DFT results

Q: What does r²SCAN+rVV10 give for an isolated sheet of PtSe<sub>2</sub> in R-3m, #166 (1L)?
A: The electron affinity χ is 4.4 eV.

Task: estimate the GGA-PBEsol result for the (110) surface plane of TaNbVW in F-43m, #216 (9.0-Å-thick slab).
Answer: vacuum work function 4.7 eV

Q: What does mTASK give for Ti<sub>2</sub>GaC in R3m, #160?
A: The DOS within ~0.4 eV of E<sub>F</sub> is 0.319 states/eV per atom.

Q: What does HSE give for ordered CaSe<sub>0.8</sub>Te<sub>0.2</sub> in I4/m, #87?
A: The E<sub>f</sub> is -2.1 eV atom⁻¹.

Task: estimate the r²SCAN result for La2BiO2 in I4/mmm.
Answer: a 4.077 Å and c lattice constant 14.23 Å
Measurements on it find a = 4.084 Å (powder).

Task: estimate the r²SCAN+rVV10 result for the (11-20) surface plane of Co<sub>2</sub>AgAl in P3m1, #156 (4.0-Å-thick slab).
Answer: DOS within ~0.2 eV of E<sub>F</sub> 0.669 states/eV per atom, degree of spin polarisation around E<sub>F</sub> -32.87 % and maximum local spin moment 2.142 Bohr magnetons

Q: What does r²SCAN+SOC give for Nb<sub>2</sub>WSi<sub>2</sub> in P4/mbm, #127?
A: The mean atomic volume is 15 Å³ per atom.

Q: What does PET-OMat-S (machine-learned potential) give for CoPt<sub>3</sub> in Pmmm, #47?
A: The compression modulus is 213 GPa.

Task: estimate the rSCAN result for Ge substituting for Sn in MoSn2 in I4/mcm (1 in 16).
Answer: DOS within ~0.4 eV of E<sub>F</sub> 0.442 states/eV per atom

Task: estimate the PBEsol+DMFT result for Nb incorporated on the Mn sublattice (Nb<sub>Mn</sub>) in MnSn<sub>2</sub> in I4/mcm, #140 (1-in-8 replacement).
Answer: largest long-lived d-shell local moment in the paramagnetic state 3.087 Bohr magnetons and instantaneous d-shell moment (maximum over sites) 3.339 Bohr magnetons

Q: What does HSE give for TiFePt2 in I4/mmm?
A: The calculated energy band gap is 0.0 eV.

Task: estimate the r²SCAN+SOC result for the (100) surface plane of Hf<sub>2</sub>Zr<sub>2</sub>Nb<sub>3</sub>N<sub>7</sub> in C2/m, #12 (9.9-Å-thick slab).
Answer: vacuum work function 3.1 eV

Q: What does PET-OMat-S (machine-learned potential) give for ordered TaPtAl<sub>0.75</sub>In<sub>0.25</sub> in P-43m, #215?
A: The polycrystalline shear wave velocity is 2.394 km/s and the Debye temperature from elastic constants is 298.7 K.

Task: estimate the MS0 result for Y3GaN in Cmcm.
Answer: DOS within ~0.4 eV of E<sub>F</sub> 0.643 states/eV per atom

Task: estimate the GGA-PBEsol result for ordered Hf<sub>0.5</sub>Zr<sub>0.5</sub>PdGe in Pmn2<sub>1</sub>, #31.
Answer: compression modulus 170 GPa

Q: What does AM05 give for C incorporated on the N sublattice (C<sub>N</sub>) (site 2 of 2) in Ga<sub>7</sub>N<sub>2</sub>P<sub>2</sub>As<sub>3</sub> in P1, #1 (1-in-4 replacement) (remark: doubtful: it includes the strain energy of another functional's geometry)?
A: The substitution energy E<sub>sub</sub> is 2.0 eV.

Q: What does r²SCAN+D3(BJ)-ATM give for a neutral Mg vacancy in MgRuO4 in Pnc2 (24-atom cell) (remark: doubtful: the cell isn't fully relaxed)?
A: The DOS within ~0.4 eV of E<sub>F</sub> is 0.395 states/eV per atom.

Task: estimate the HSE result for the (11-20) surface plane of Ge<sub>3</sub>Si<sub>2</sub>C in P3m1, #156 (5.6-Å-thick slab) (remark: doubtful: it includes the strain energy of another functional's geometry).
Answer: specific surface energy 0.8 J/m2

Q: What does HSE12s give for the (110) surface plane of KNa<sub>2</sub>P in Fm-3m, #225 (7.6-Å-thick slab)?
A: The calculated energy band gap is 0.6 eV.

Q: What does PBEsol+SOC give for TmPd2Si2 in I4/mmm?
A: The DOS within ~0.2 eV of E<sub>F</sub> is 2.166 states/eV per atom, the maximum local spin moment is 1.221 Bohr magnetons and the maximum magnitude of the site-projected orbital moment is 2.305 Bohr magnetons.

Task: estimate the GGA-PBEsol result for VCu<sub>2</sub> in P6/mmm, #191.
Answer: E<sub>f</sub> 0.1 eV atom⁻¹

Task: estimate the GGA-PBEsol result for Sr<sub>2</sub>FeO<sub>3</sub> in Immm, #71.
Answer: DOS within ~0.2 eV of E<sub>F</sub> 0.483 states/eV per atom, degree of spin polarisation around E<sub>F</sub> -79.91 % and maximum local spin moment 2.256 Bohr magnetons
When Sr2FeO3 (phase not stated) is measured, the ordered moment is 3.1 μB (for Fe).

Task: estimate the GGA-PBEsol result for Sc4SiSe3 in I4/mmm (remark: without LO-TO splitting).
Answer: highest phonon wavenumber at q = 0 (without LO–TO splitting) 360 1/cm

Task: estimate the r²SCAN+D3(BJ) result for a neutral O interstitial defect (O<sub>i</sub>) in In<sub>2</sub>AlP<sub>2</sub>As in Cm, #8 (36-atom simulation cell, with respect to the elemental phases) (remark: doubtful: it includes the strain energy of another functional's geometry).
Answer: energy of formation -2.4 eV